1. Ta2O2Cl5 (C2/m): r2SCAN+rVV10 volume 21 Å³/atom
2. BaMnSb2 (P4/nmm): PBE volume 30 Å³/atom; vs experimental value: BaMnSb2 (I4/mmm): volume = 31.22 Å³/atom (diffraction)
3. Mg3Pd4Pt2Cu3 (Pmmm), nonmagnetic calculation: r2SCAN volume 14 Å³/atom
4. ZnMnO2 (I-42d): r2SCAN+U volume 13 Å³/atom
5. strontium arsenate (R-3m): PBE volume 14 Å³/atom
6. Cs2HgSn (Cmcm): PBE volume 48 Å³/atom
7. FeF2 (C2/m): r2SCAN+U volume 13 Å³/atom; vs experimental value: FeF2 (P42/mnm): volume = 12.16 Å³/atom (diffraction)
8. Na2NiTiO4 (P2/m): r2SCAN volume 10 Å³/atom
9. Cr5S3Cl4 (Cm): r2SCAN+rVV10 volume 19 Å³/atom
10. CaEu2O3 (C2/c): r2SCAN volume 15 Å³/atom
11. CsLiMnP2 (I-4m2): PBE volume 24 Å³/atom
12. LiSi2BO6 (C2): r2SCAN volume 11 Å³/atom; vs experimental value: LiSi2BO6 (P21): volume = 11.12 Å³/atom (diffraction)
13. CsRh4Zn2Si2 (P4/mmm): r2SCAN volume 19 Å³/atom
14. Tl2Cu2PdO4 (I4/mmm): r2SCAN+rVV10 volume 17 Å³/atom
15. La2Pt2Cd (P4/mbm): r2SCAN volume 25 Å³/atom
16. ZnGaAsTe (R3m): r2SCAN+rVV10 volume 25 Å³/atom
17. TiMnP (Pnma): PBE volume 13 Å³/atom
18. Sc4Sb2O (I4/mmm): PBE volume 20 Å³/atom
19. LiTaN2 (R-3m), nonmagnetic calculation: r2SCAN volume 10 Å³/atom
20. K2Cu2GeS4 (C222): r2SCAN+rVV10 volume 22 Å³/atom
21. LaMgIrIn4 (P4/mmm): r2SCAN volume 24 Å³/atom
22. CsK2LiSe4 (Ccce): r2SCAN volume 35 Å³/atom
23. ordered Cd0.25Zn0.75Te (Pm): HSEsol volume 29 Å³/atom
24. Li2CoF6 (P4_2/mnm): r2SCAN volume 10 Å³/atom